GFN1-xTB (tight binding) predicts that Al4AsP3 (P-43m) has a GH of 35.76 GPa, a Young's modulus (Voigt–Reuss–Hill average) of 91.61 GPa, an elastic tensor component C11 of 101.2 GPa, an elastic tensor component C12 of 53.91 GPa, an elastic tensor component C44 of 47.23 GPa and a Poisson's ratio (Voigt–Reuss–Hill average) of 0.281.
When HfO2 (P21/c) is measured, the shear modulus is 109.2 GPa (powder, sonic resonance at room temperature). When HfO2 (monoclinic, P21/c) is measured, the Young's modulus is 246 GPa (ceramic, 298 K). When HfO2 (phase not stated) is measured, the Poisson's ratio is 0.25 (bulk value). SevenNet-0 (machine-learned potential) gives c-HfO2 a GH of 105.7 GPa, a Young's modulus (Voigt–Reuss–Hill average) of 276.3 GPa, a total energy with respect to the Pca21 structure of 60.11 meV per atom, a Poisson's ratio (Voigt–Reuss–Hill average) of 0.307, an isotropic aggregate VP of 5.958 km s⁻¹ and a transverse wave speed cT in a polycrystalline solid of 3.143 km s⁻¹.
DFT (PBEsol) gives K2BaS2 (P-3m1, no. 164) a GH of 13.77 GPa, a Young's modulus (Voigt–Reuss–Hill average) of 35.49 GPa, an elastic tensor component C11 of 49.06 GPa, an elastic tensor component C12 of 20.88 GPa and an elastic tensor component C13 of 20.68 GPa.
PET-MAD-S 1.6 (machine-learned potential) predicts that CdSi4 (Fmmm) has a GH of 19.46 GPa, a Young's modulus (Voigt–Reuss–Hill average) of 53.82 GPa, a highest Γ-point phonon frequency of the simulation cell of 464.4 cm-1, a Poisson's ratio (Voigt–Reuss–Hill average) of 0.383, an isotropic aggregate VP of 5.083 km s⁻¹ and a transverse wave speed cT in a polycrystalline solid of 2.216 km s⁻¹.